We ran DFT (PBEsol) on TiSn<sub>2</sub>Si<sub>3</sub>O<sub>12</sub> (P2, monoclinic) (under biaxial strain of -1% in the (100) plane) and found that its cell volume per atom is 14.9 A^3/atom.

When PbTiO3 (Amm2) is calculated with rev-vdW-DF2, the cell volume per atom is 12.5 A^3/atom. In the lab, PbTiO3 (P4mm) shows a volume of 12.67 Å³/atom (158 K, diffraction).

We ran DFT (PBEsol) on half-Heusler ScNiBi and found that its cell volume per atom is 19.6 A^3/atom.

We ran GFN1-xTB (tight binding) on SiSn (P3m1, trigonal) (under biaxial strain of -1% in the (0001) plane) and found that its cell volume per atom is 27.0 A^3/atom.

We ran DFT (PBE) on SnGe<sub>2</sub> (P-6m2, hexagonal) and found that its cell volume per atom is 27.9 A^3/atom.

We ran WC on hcp Sr (P63/mmc) and found that its cell volume per atom is 47.9 A^3/atom. Experiment gives Sr (Fm-3m) a volume of 56.32 Å³/atom (diffraction).

We ran DFT (r2SCAN) on InGa2Sb3 (I-4m2) (-1.2% biaxial strain in the (100) plane) and found that its cell volume per atom is 30.4 A^3/atom.

When R8 Si (R-3) (-1% biaxial strain in the (0001) plane) is calculated with SCC-DFTB (tight binding), the cell volume per atom is 17.9 A^3/atom. When unstrained Si (Fd-3m) is measured, the volume is 20.02 Å³/atom (300 K, diffraction).